- C18H12P4 [P-1, no. 2], at 2 GPa: r2SCAN+D3(BJ) mean atomic volume 10.8 Å³ per atom
- LaInS2 [R-3m]: PBEsol mean atomic volume 27.6 Å³ per atom
- Ti3C2Si [P63/mmc, no. 194], at 1.5 GPa: PET-OMat-S (machine-learned potential) mean atomic volume 12.0 Å³ per atom; vs expt.: Ti3C2Si (P63/mmc) at ambient pressure: volume = 11.96 Å³/atom (diffraction)
- carbonyl sulfide (COS) [R3m, no. 160], at 1 GPa: HSE06+D3 mean atomic volume 20.0 Å³ per atom
- Rb2InBiCl6 [Fm-3m, no. 225]: r2SCAN mean atomic volume 35.6 Å³ per atom
- MgZnGa [P63/mmc, no. 194]: LDA mean atomic volume 16.5 Å³ per atom
- TiSHCl [R3m, no. 160], -0.8% biaxial strain in the (0001) plane: rVV10 mean atomic volume 14.8 Å³ per atom
- Nb3B2 [P4/mbm, no. 127]: PBEsol mean atomic volume 12.4 Å³ per atom
- SnGeSe2 [P4/mmm, no. 123]: r2SCAN mean atomic volume 24.8 Å³ per atom
- C8H6O2 [P21/c, no. 14]: rVV10 mean atomic volume 9.9 Å³ per atom
- rhombohedral arsenic, +4.5% uniaxial strain along [11-20]: LDA mean atomic volume 20.7 Å³ per atom; vs expt.: unstrained As (R-3m): volume = 21.53 Å³/atom (diffraction)
- GeSiO3 [P2/c, no. 13]: PBEsol mean atomic volume 14.1 Å³ per atom